Computed values

Formula	Space group	Case	Functional	Remark	CBM effective mass [m₀]	lab value
GaIn3O6	Pm	-	optB88-vdW	-	0.15	-
SrCaPt₃O₈	No. 160	-0.8% strain applied along the [11-20] axis	DFT (PBE)	doubtful: the k-points may have missed a band edge, or a crossing of bands	2.18	-
Na2InClBr2	P3m1	-	DFT (PBEsol)	-	0.76	-
Sr₂ZrSnO₆	No. 87	-	LDA (VWN)	-	0.51	-
Cd3MgSe3Te	P3m1	-	DFT (PBE)	-	0.09	-
W₂SSe₃	-	nanosheet	DFT (PBE)	-	0.36	-
LiCrAsBr	No. 156	-	DFT (PBE)	-	1.00	-
SiO₂	No. 180	-	DFT (PBEsol)	-	0.52	SiO2 (amorphous): electron mass = 0.5 m_e (film, tunnelling effective mass, thermally grown thin oxide, Fowler-Nordheim tunnelling)
Sr₃MgNb₂O₉	No. 164	+0.5% strain applied along the [11-20] axis	DFT (PBE)	-	0.70	-
YScAlN₃	No. 156	-	WC	-	0.28	-
HfZrO4	I41/a	+2% biaxial strain in the (001) plane	DFT (PBE)	-	0.81	-
MgPbZrHfO₆	No. 82	-	DFT (PBEsol)	doubtful	0.46	-
CdZnSSe	P3m1	on the lattice of HgZnSSe	DFT (PBEsol)	-	0.10	-
Sc₂Ge₂Te₅	No. 164	+0.5% strain applied along the [11-20] axis	rev-vdW-DF2	doubtful	0.48	-
LuInTa₂O₈	No. 3	-	DFT (PBEsol)	-	1.98	-
MgCdSnGeO6	R3	+1% uniaxial strain along [1-100]	DFT (PBEsol)	-	0.23	-
CsBiF₄	No. 166	under 1.5 GPa pressure	rev-vdW-DF2	doubtful	1.26	-
Cs₄RhCuC₄	No. 164	(11-20) in-plane biaxial strain of +4.5%, no out-of-plane cell relaxation	DFT (PBEsol)	doubtful	0.61	-
Cs₂SrV₄O₁₂	No. 123	-1.5% strain applied along the [001] axis	DFT (r2SCAN)	-	2.36	-
CrAlO₂Cl₂	No. 25	+3% strain applied along the [010] axis	SCAN	-	1.45	-
MgCdZnO₃	No. 156	-0.75% strain applied along the [1-100] axis	DFT (PBE)	-	0.19	-
NaCO₂	No. 14	-	GLLB-SC	-	3.27	-
GeSnO4	Cmmm	-	DFT (PBEsol)	-	0.19	-
beta-Sn3N4	P63/m	-	rSCAN	-	0.11	-
GaBN2	Pmm2	-	DFT (r2SCAN)	-	0.47	-
YScInN₃	No. 44	-	optB88-vdW	-	0.41	-
ZrSi7C8	P3m1	-	GFN1-xTB (tight binding)	-	2.46	-
Li2TaNbO6	C2	-4.5% biaxial strain in the (001) plane, other dimensions held	DFT (PBE)	-	1.27	-
Zn₂SeTe	No. 156	-3.6% strain applied along the [0001] axis	DFT (PBE)	-	0.09	-
zincite (ZnO)	-	-	WC	-	0.13	electron mass = 0.24 mₑ
Mg₃Zn₅O₈	No. 6	shear strain of +2.25% between the [001] and [010] directions	PBEsol+D3	doubtful: the differences between the cells may be largely numerical noise or rounding	0.24	-
Na₂TaNbO₆	No. 146	-	DFT (PBEsol)	doubtful: the k-points may have missed a band edge, or a crossing of bands	2.54	-